Calculated properties

Cs2GeCl5Br (space group I4mm) was studied in HSE, where its calculated minimum vertical band gap equals 3.074 eV.
2H-elemental silicon (-1% biaxial strain in the (11-20) plane) was studied in GW (G₀W₀@r2SCAN), where its calculated minimum vertical band gap equals 1.671 eV. Experiment gives unstrained Si (phase not stated) a smallest direct gap of 3.4 eV (4 K).
15R-carborundum (space group R3m, rhombohedral) (+1.6% biaxial strain in the (11-20) plane) was studied in HSE, where its calculated minimum vertical band gap equals 4.166 eV, its strain energy equals 9.374 meV atom⁻¹ and its mean in-plane stress (negative in compression) equals 8.929 GPa. Experimentally, unstrained SiC (3C, F-43m) has a smallest direct gap of 5.8 eV (X5v-X1c critical point transition, assigned with band calculation, reflectivity).
kesterite Ag$_{2}$ZnSiS$_{4}$ was studied in HISS, where its calculated minimum vertical band gap equals 3.603 eV and its directionally averaged hole effective mass (harmonic mean) equals 0.901 m_e. Experimentally, Ag2ZnSiS4 (monoclinic, Pc) has a band gap of 3.28 eV (direct).
tetragonal zircon bismuth vanadium tetraoxide (space group I4$_{1}$/amd, tetragonal) (+1.6% biaxial strain in the (001) plane, other dimensions held) was studied in LDA, where its calculated minimum vertical band gap equals 2.628 eV.
Within PBEsol+U, LaAuOS (space group Cmme, orthorhombic) is found to have a calculated minimum vertical band gap of 0.962 eV.
Cd$_{3}$Zn$_{4}$S$_{7}$ (space group R3m, rhombohedral) was studied in LDA, where its calculated minimum vertical band gap equals 1.159 eV.
Within DD-r2SCANH, RbScIn$_{2}$Cl$_{6}$ (space group R3, rhombohedral) is found to have a calculated minimum vertical band gap of 5.146 eV.
Within HSE, Ga$_{3}$AlPAs$_{3}$ (space group Pmm2, orthorhombic) (+1.5% biaxial strain in the (001) plane) is found to have a calculated minimum vertical band gap of 1.747 eV.
Within HLE16, Na3HF2 (space group Immm) (+1.6% uniaxial strain along [001], other dimensions held) is found to have a calculated minimum vertical band gap of 7.143 eV.
In$_{2}$AlGaSe$_{4}$ (space group I-42m, tetragonal) (on the lattice of In2AlGaTe4) was studied in evGW0@r2SCAN, where its calculated minimum vertical band gap equals 1.161 eV.
silicon(IV) oxide (space group C222$_{1}$, orthorhombic) (+3.6% shear strain between [100] and [010]) was studied in optB88-vdW, where its calculated minimum vertical band gap equals 5.543 eV. As measured, unstrained SiO2 (P42/mnm) has an optical gap of 8.75 eV (single crystal, 290 K, optical absorption threshold).